Pt3CaP2F2 (C2/m, no. 12) was studied in r2SCAN meta-GGA, where its volume equals 16.0 Å³/atom.
WNF (P21/c) was studied in r²SCAN+rVV10, where its volume equals 12.4 Å³/atom.
Within r²SCAN+rVV10, CSb3 (C2/m, no. 12) is found to have a volume of 25.8 Å³/atom.
Within r²SCAN+U, NiPd2O3 (Ama2) is found to have a volume of 12.0 Å³/atom.
Within r2SCAN meta-GGA, Mn8Ba8O21 (C2, no. 5) is found to have a volume of 13.8 Å³/atom.
Within r2SCAN meta-GGA, ThY3SbO5 (Imm2, no. 44) is found to have a volume of 17.7 Å³/atom.
TiInC (P4/mmm) was studied in r2SCAN meta-GGA, where its volume equals 15.0 Å³/atom.
Within r2SCAN meta-GGA, Cu2PdNi (P4/mmm, no. 123) is found to have a volume of 12.2 Å³/atom.
Within r²SCAN+rVV10, Mo5NiP2 (P1) (no spin) is found to have a volume of 13.7 Å³/atom.
La2GaP (Cmcm) was studied in r2SCAN meta-GGA, where its volume equals 28.6 Å³/atom.
Zn4SbAsI2 (I-4, no. 82) was studied in HSE06 hybrid DFT, where its volume equals 29.9 Å³/atom.
Within r2SCAN meta-GGA, HfYGe2N5 (Cmcm, no. 63) is found to have a volume of 11.5 Å³/atom.
Ga2Te3 (Imm2, no. 44) was studied in r²SCAN+rVV10, where its volume equals 31.3 Å³/atom.
FeMnN (P31m, no. 157) was studied in DFT-LDA, where its volume equals 8.6 Å³/atom.
Within r2SCAN meta-GGA, ScMg2Si2 (P21/c) is found to have a volume of 19.8 Å³/atom.
Cu2Se3 (C2/m, no. 12) was studied in r²SCAN+rVV10, where its volume equals 19.9 Å³/atom.
CuNi2Si2 (P2_1/m, no. 11) was studied in r2SCAN meta-GGA, where its volume equals 11.6 Å³/atom.
ZrRuF8 (C2/m) was studied in r²SCAN+rVV10, where its volume equals 13.0 Å³/atom.
Within r²SCAN+rVV10, SnGaNO4 (Pmn2_1, no. 31) is found to have a volume of 12.6 Å³/atom.
Within r²SCAN+rVV10, Ba2HgAs2 (Ibam) is found to have a volume of 32.6 Å³/atom.
TiO2 (P4_2/nnm, no. 134) was studied in r2SCAN meta-GGA, where its volume equals 16.6 Å³/atom. In experiments on TiO2 (P42/mnm), the volume is 10.41 Å³/atom (diffraction).
Al2O3 (Cc, no. 9) was studied in r2SCAN meta-GGA, where its volume equals 12.6 Å³/atom. When Al2O3 (R-3c) is measured, the volume is 8.48 Å³/atom (diffraction).
Within r2SCAN meta-GGA, Be8Fe4Zr (I4/mmm, no. 139) is found to have a volume of 10.5 Å³/atom.
Within r2SCAN meta-GGA, InZn3N3 (Pmn2_1, no. 31) is found to have a volume of 12.8 Å³/atom.
Within r²SCAN+rVV10, Bi2YSbTe6 (C2/m, no. 12) is found to have a volume of 34.6 Å³/atom.
Zr3ScN5 (C2/m, no. 12) was studied in r²SCAN+rVV10, where its volume equals 12.0 Å³/atom.
Within r²SCAN+rVV10, Bi2MoO5 (Pca21) is found to have a volume of 14.7 Å³/atom.
Within r²SCAN+U+rVV10, Sc2NiSbO6 (R-3, no. 148) is found to have a volume of 12.3 Å³/atom.
Within r²SCAN+rVV10, ZrBi2O5 (P2_1/c, no. 14) is found to have a volume of 13.7 Å³/atom.
Within r2SCAN meta-GGA, Zn3MnHf2 (P6_3/mmc, no. 194) is found to have a volume of 16.2 Å³/atom.
V2GaInO6 (Pna2_1, no. 33) was studied in HSE06 hybrid DFT, where its volume equals 11.2 Å³/atom.
AlCu5O3S (Pca2_1, no. 29) was studied in r²SCAN+rVV10, where its volume equals 11.6 Å³/atom.